DFT-PBE gives RbLiTa2O6 (Amm2) a calculated band gap of 2.52 eV.
DFT-PBEsol gives HfTi3O8 (Pmmm) a calculated band gap of 1.80 eV.
DFT-PBEsol gives LiMoN2 (R3m) (under biaxial strain of +2% in the (10-10) plane) a calculated band gap of 0.00 eV.
PBE+D3(BJ) predicts that InGaAl2N4 (I-42m) has a calculated band gap of 1.86 eV.
DFT (LDA) predicts that Ba2ZrTiO6 (I4/mmm) (in the Ba2ZrPbO6 lattice) has a calculated band gap of 2.00 eV. As measured, unstrained Ba2ZrTiO6 (alloy, Pm-3m) has a band gap of 3.3 eV (diffuse reflectance).
DFT (r2SCAN) predicts that Mg3CdGe2Si2N8 (P1) (on the lattice of Mg3ZnGe2Si2N8) has a calculated band gap of 3.19 eV.
DFT-PBEsol gives NiCuSi2 (Pmn21) a calculated band gap of 0.00 eV.
r²SCAN+rVV10 predicts that NaCl-type CsF (under 4 GPa) has a calculated band gap of 5.87 eV. As measured, CsF (Fm-3m) at ambient pressure has a band gap of 9.9 eV.
hybrid DFT (HSE06) gives Sr2ZrTiO6 (Amm2) (space group Cm before optimization) a calculated band gap of 4.44 eV.
HSE06@PBE predicts that CO2 (P213) has a calculated band gap of 6.06 eV.
DFT-PBE gives IrCuAl3 (P3m1) a calculated band gap of 0.00 eV.
DFT-PBE gives Li2TaNbO6 (R3) (under biaxial strain of +2.25% in the (11-20) plane) a calculated band gap of 3.38 eV.